[SevenNet-l3i5 (machine-learned potential)] titania-II (Pbcn): formation enthalpy = -3.0 eV/atom; vs experiment: TiO2 (phase not stated): formation enthalpy = -944.7 kJ/mol (298 K)
[PET-MAD-S 1.6 (machine-learned potential)] monoclinic In3GaN4 (Pm): formation enthalpy = -0.2 eV/atom
[GGA-PBEsol] orthorhombic bismuth indate (Pnma) (remark: doubtful: it includes the strain energy of another functional's geometry): formation enthalpy = -1.4 eV/atom
[r²SCAN] orthorhombic TaNbW12 (Cmmm): formation enthalpy = 0.0 eV/atom
[PET-OMAD-S+D3(BJ) (machine-learned potential)] Ga4AlSb5 (R3m): formation enthalpy = -0.1 eV/atom
[revPBE] fluorite-type CoSi2 (Fm-3m) (remark: doubtful: it includes the strain energy of another functional's geometry): formation enthalpy = -0.4 eV/atom; vs experiment: formation enthalpy = -24.6 kcal/mol (298 K)
[GGA-PBEsol] orthorhombic Co3NiPtCu3Al8 (Pmm2): formation enthalpy = -0.5 eV/atom
[GGA-PBE] cubic germanium monotelluride (remark: doubtful: it includes the strain energy of another functional's geometry): formation enthalpy = -0.1 eV/atom; vs experiment: GeTe (R3m): formation enthalpy = -49.5 kJ/mol (powder, 298 K)
[PET-MAD-S 1.6 (machine-learned potential)] La3ThZn2 (Fmm2) (remark: doubtful: it relaxed to a cell whose proportions differ from the given one's by over 8%): formation enthalpy = -0.2 eV/atom
[DFT-LDA] trigonal Pt2SSeTe2 (P3m1) (remark: doubtful: it includes the strain energy of another functional's geometry): formation enthalpy = -0.4 eV/atom
[PET-OMat-S+D3(BJ) (machine-learned potential)] trigonal In2SeS (P-3m1), nanosheet, 1L: formation enthalpy = -0.5 eV/atom
[PET-OMAD-S (machine-learned potential)] lautite (CuAsS) (Pnma): formation enthalpy = -0.2 eV/atom; vs experiment: formation enthalpy = -64.11 kJ/mol (298 K, EMF with Cu+ solid electrolyte)
[r²SCAN] monoclinic Mo2S3Se (C2/m) (remark: doubtful: it includes the strain energy of another functional's geometry): formation enthalpy = -0.9 eV/atom
[GGA-PBEsol] tetragonal tantalum monoarsenide (I41md) (remark: doubtful: it includes the strain energy of another functional's geometry): formation enthalpy = -0.6 eV/atom
[GGA-PBE] trigonal In6PSb5 (P-3m1): formation enthalpy = 0.0 eV/atom
[DFT-LDA] eta-AuSn4 (Ccce): formation enthalpy = -0.1 eV/atom; vs experiment: AuSn4 (Aea2): formation enthalpy = -39.5 kJ/mol (by solution calorimetry)
[optB88-vdW] cuprite dicopper oxide: formation enthalpy = -0.5 eV/atom; vs experiment: formation enthalpy = -168.6 kJ/mol (cuprite, 298 K)
[DFT-LDA] spinel mercury thioindate (remark: doubtful: it includes the strain energy of another functional's geometry): formation enthalpy = -0.6 eV/atom
[r²SCAN] In2AlGaO6 (Cm) (remark: doubtful: it includes the strain energy of another functional's geometry): formation enthalpy = -2.3 eV/atom
[GGA-PBEsol] orthorhombic CdZn3Se2Te2 (Cmm2) (remark: doubtful: it includes the strain energy of another functional's geometry): formation enthalpy = -0.5 eV/atom
[PBE+D3(BJ)] monoclinic Sn2ZnO3 (P21/m): formation enthalpy = -1.2 eV/atom
[GGA-PBE] monoclinic Hf3NbN4 (C2/m) (remark: doubtful: it includes the strain energy of another functional's geometry): formation enthalpy = -1.7 eV/atom
[GGA-PBE] TaMo2SnSe6S2 (P-6m2) (remark: doubtful: it includes the strain energy of another functional's geometry): formation enthalpy = -0.5 eV/atom
[GGA-PBE] Sn2GeSiO8 (P2/m): formation enthalpy = -1.8 eV/atom
[rev-vdW-DF2] L12 TiPt3 (Pm-3m) (remark: doubtful: it includes the strain energy of another functional's geometry): formation enthalpy = -0.9 eV/atom
[DFT-LDA] monoclinic In2GaSe3 (Cm), nanosheet, 1L (remark: doubtful: it includes the strain energy of another functional's geometry): formation enthalpy = -0.5 eV/atom
[DFT-LDA] rhombohedral NiAl4 (R-3m) (remark: doubtful: it includes the strain energy of another functional's geometry): formation enthalpy = -0.2 eV/atom
[DFT-LDA] monoclinic Al8C3Si2Ge (Cm): formation enthalpy = 0.2 eV/atom
[r2SCAN+D3(BJ)] NbW2S6 (Cm): formation enthalpy = -1.1 eV/atom
[GGA-PBE] trigonal CdZn2Te2Se (P3m1): formation enthalpy = -0.5 eV/atom
[r²SCAN] monoclinic Cd2SnS3 (P21/m): formation enthalpy = -0.6 eV/atom
[GGA-PBE] orthorhombic Ga2S2Se (Imm2): formation enthalpy = -0.6 eV/atom